- Zn<sub>3</sub>Sb<sub>2</sub>As<sub>4</sub> [P2<sub>1</sub>/c]: r2SCAN+rVV10 (remark: without spin-orbit coupling) calculated band gap 0.00 eV
- Ca<sub>2</sub>AgTaO<sub>6</sub> (calcium silver tantalum oxide) [P2<sub>1</sub>/m]: DFT-HSE06 calculated band gap 1.67 eV
- LaTi6O12 [C2/m]: DFT-HSE06 calculated band gap 1.30 eV
- NiRuSbO<sub>6</sub> [Cmmm]: r2SCAN+U calculated band gap 0.76 eV
- Sb<sub>2</sub>Si<sub>3</sub>S<sub>6</sub> [P-1]: an optimally tuned hybrid with spin-orbit coupling calculated band gap 1.90 eV
- Bi<sub>2</sub>CdS<sub>4</sub> (bismuth cadmium sulfide) [C2/m], without spin polarization: r2SCAN+rVV10 calculated band gap 1.62 eV
- La2NbO4 [I4/m]: DFT-r2SCAN calculated band gap 0.62 eV
- Hf<sub>3</sub>PtC<sub>2</sub> (hafnium platinum carbide) [C2/m]: DFT-r2SCAN calculated band gap 0.00 eV
- Cd2Zn5FeSnS9 [Cm]: DFT-HSE06 calculated band gap 1.83 eV
- K<sub>8</sub>Sr<sub>8</sub>Zr<sub>3</sub>Ti<sub>5</sub>Ru<sub>8</sub>O<sub>48</sub> [R3m]: DFT-r2SCAN calculated band gap 0.10 eV
- Mn<sub>2</sub>Zn<sub>3</sub>Sb<sub>4</sub> (manganese zinc antimonide) [Pm]: r2SCAN+rVV10 calculated band gap 0.00 eV
- LaFeGa5Ge [P4mm]: DFT-r2SCAN calculated band gap 0.00 eV
- Fe-Pt-Al compound FePtAl<sub>2</sub> [Fm-3m]: DFT-r2SCAN calculated band gap 0.00 eV
- CaLaMgTaO<sub>6</sub> [Pc]: evGW0 calculated band gap 7.35 eV
- CrSbSe3 [Pnma]: DFT-HSE06 calculated band gap 1.24 eV; vs measured: band gap 0.7 eV (polycrystal, resistivity against temperature)
- BaSrYCu<sub>4</sub>O<sub>8</sub> [Amm2]: DFT-r2SCAN calculated band gap 0.00 eV